According to HSE06@PBE, Sn2Ge2S3Te (Pm) has a computed band gap of 0.76 eV. At the HSE06@PBE level, rhombohedral AlInPSb (R3m) shows a computed band gap of 0.73 eV. In experiments on bulk SiTi (Pnma), the band gap is 0 eV (metallic, no gap). According to r2SCAN, the (010) facet of FeB-type SiTi (film thickness 5.4 Å) has a computed band gap of 0.00 eV. At the PBEsol level, tetragonal CoCuNiRu (I-4m2) shows a computed band gap of 0.00 eV. Experiment gives bulk Ti2O3 (R-3c) a band gap of 0.1 eV. At the PBEsol level, the (0001) surface of corundum-type Ti2O3 (R-3c) (9.3 Å film) shows a computed band gap of 0.00 eV. Measurements on TeZn (F-43m) find a band gap of 2.3 eV (bulk). According to LDA, zinc-blende TeZn has a computed band gap of 1.10 eV. Experimentally, bulk TiTe2 (P-3m1) has a band gap of 0 eV (metallic, no gap). According to rev-vdW-DF2, a sheet of 1T-TiTe2 (P-3m1) (3 layers) has a computed band gap of 0.00 eV. At the HSE03 level, the (010) facet of thenardite (Na2O4S) (film thickness 7.3 Å) shows a computed band gap of 5.61 eV. At the HSEsol level, Hg6Si2O7 (C2/m) shows a computed band gap of 2.12 eV. In experiments on O2Pt (P-3m1), the band gap is 1.8 eV (nanostructure, quoted from Jin et al.). According to HSE06@PBE, an atomically thin sheet of CdI2-type O2Pt (1 layer thick) has a computed band gap of 3.28 eV. At the HSEsol level, the (11-20) facet of rhombohedral CuOSY (R3m) (film thickness 5.7 Å) shows a computed band gap of 2.49 eV. At the r2SCAN level, the (110) facet of β-I2Pt (film thickness 10.3 Å) shows a computed band gap of 0.69 eV. In the lab, In0.5Al0.5P (zincblende random alloy, F-43m) shows a smallest direct gap of 2.6 eV (film, low-temperature optical absorption). At the PBEsol level, monoclinic AlInP2 (Cm) shows a computed band gap of 1.28 eV. According to LDA, the (001) facet of orthorhombic Mo2W (Fmmm) (film thickness 13.3 Å) has a computed band gap of 0.00 eV. In experiments on CaMnO3 (Pnma), the optical gap is 1.55 eV (at room temperature, from the onset of optical conductivity). At the PBE level, perovskite CaMnO3 (Pnma) (remark: not the ground state) shows a computed band gap of 0.54 eV. At the PBEsol level, the (110) surface of YbH2 (Pnma) (8.9 Å film) (remark: 4f levels left out) shows a computed band gap of 2.88 eV. According to PBEsol, the (11-20) facet of rhombohedral Li2O6SbTa (R-3) (film thickness 5.2 Å) has a computed band gap of 2.59 eV. At the PBE+D3(BJ) level, an atomically thin sheet of monoclinic Cl2HfN2Ti (P2_1/m) (N = 2 layers) shows a computed band gap of 1.11 eV. At the HSE06@PBE level, Ba3Zn3P2TeO14 (P321) shows a computed band gap of 4.68 eV. According to LDA, tetragonal AlCuNi (I4mm) has a computed band gap of 0.00 eV. Experiment gives bulk AgInSe2 (I-42d) a band gap of 1.18 eV. According to HSEsol, the (110) facet of chalcopyrite AgInSe2 (I-42d) (film thickness 6.4 Å) has a computed band gap of 2.23 eV. Experimentally, Zr2N2S (P63/mmc) has an optical gap of 2.9 eV (film, nanostructure, 99 nm, ellipsometry). According to r2SCAN, the (11-20) surface of Zr2N2S (P63/mmc) (5.4 Å film) has a computed band gap of 1.73 eV. At the BLYP level, rhombohedral AlLa2O6Sc (R-3) shows a computed band gap of 4.49 eV. According to rev-vdW-DF2, InGa5Te6 (Cm) has a computed band gap of 0.59 eV. According to HSE06, a sheet of Hf2SeS3 has a computed band gap of 1.71 eV. At the PBE+D3(BJ) level, a sheet of SnPtS2Se2 (C2/m) (2 layers) shows a computed band gap of 0.74 eV. According to PBEsol, the (110) facet of B1 CTi (film thickness 12.3 Å) has a computed band gap of 0.00 eV. According to HSE06@PBE, monoclinic As4Ga5Sb (Cm) has a computed band gap of 0.91 eV. At the PBE0@PBE level, the (110) surface of tetragonal SiS2 (I-42d) (5.7 Å film) shows a computed band gap of 3.93 eV. According to HSE06@PBE, an atomically thin sheet of Cd2Cl8MgZn has a computed band gap of 5.44 eV. Experimentally, bulk MgSe (zinc blende, F-43m) has a band gap of 4.05 eV (300 K). According to HSE06@PBE, the (11-20) facet of wurtzite MgSe (film thickness 10.5 Å) has a computed band gap of 3.74 eV. Experimentally, bulk CuSbS2 (Pnma) has a band gap of 1.5 eV (approximate). At the HSE06 level, the (100) surface of chalcostibite CuSbS2 (Pnma) (15.0 Å film) shows a computed band gap of 0.93 eV.